DFT (PBEsol) run on In2Ga3P2As3 (Imm2), (010) surface, 8.1 Å film finished: ionization potential (IP) = 4.91 eV
r2SCAN meta-GGA run on Li4CdP2 (R-3m), (11-20) surface, 8.7 Å film finished: theoretical direct gap E_g,dir = 1.258 eV
r2SCAN meta-GGA run on monoclinic Zn4Sr3Sb4 (C2/m, no. 12) finished: DOS near E_F (about ±0.4 eV) = 0.323 states/eV per atom
DFT (PBE) run on Pd, (10-10) slab, ca. 14 Å thick, outermost palladium exchanged for ruthenium finished: DOS near E_F (about ±0.2 eV) = 1.868 states/eV per atom, spin polarisation in the vicinity of the Fermi level = -24.32 %, maximum local spin moment = 1.534 μ_B
r2SCAN meta-GGA run on tetragonal ordered Sn0.125Ge0.125Si0.75 (P-42m, no. 111), P replacing Ge, substituted fraction x = 1/4 finished: theoretical ε(lowest unoccupied) − ε(highest occupied) = 0.000 eV
DFT (PBE) run on Ga8P7N (Fm-3m) finished: theoretical E_gap = 0.00 eV
DFT (PBE) run on tetragonal CoFe4 (I4/m, no. 87) finished: lattice constant a = 6.373 angstrom, c = 2.848 angstrom, ρ_calc = 8.105 g/cc, mean NN distance = 2.459 angstrom, shortest interatomic distance = 2.459 angstrom
MACE-MPA-0 (machine-learned potential) run on monoclinic AlNO4 (P21, no. 4) finished: V/N = 11.7 Å³/atom
DFT (PBEsol) run on tetragonal ordered ZnTe0.5Se0.5 (P-4m2, no. 115) finished: ρ_calc = 5.576 g/cc, mean NN distance = 2.507 angstrom, mean interatomic distance between tellurium and its 4 nearest neighbouring atoms = 2.600 angstrom, mean interatomic distance between selenium and its 4 nearest neighbouring atoms = 2.476 angstrom
vdW-DF-C09 run on tetragonal Al3P2As (100) (I-4m2, no. 119), slab thickness = 3.9 Å finished: electron affinity (EA) = 3.65 eV
PET-OMAD-S (machine-learned potential) run on V5B2Si T2 phase finished: V/N = 10.9 Å³/atom; vs lab value: volume = 11.38 Å³/atom (diffraction)
DFT (PBEsol) run on orthorhombic FeSb2 (010) (Pnnm, no. 58), slab thickness = 12.9 Å (remark: doubtful) finished: mean NN distance = 2.495 angstrom, slab thickness between the outermost nuclei = 11.62 angstrom, shortest interatomic distance = 2.424 angstrom
DFT (PBEsol) run on PtNiGeSi (P21/m), (010) surface, 7.1 Å film finished: work function = 4.81 eV
rSCAN run on MoNbS4, 2D sheet, with -1% equibiaxial strain applied in the sheet plane (remark: doubtful) finished: DOS near E_F (about ±0.4 eV) = 0.445 states/eV per atom
DFT (PBEsol) run on L11 CuNi (11-20), slab thickness = 6.2 Å finished: specific surface energy = 2.36 J/m2
DFT (PBEsol) run on ScAlN2 (P3m1), (11-20) surface, 10.0 Å film finished: theoretical E_gap = 2.23 eV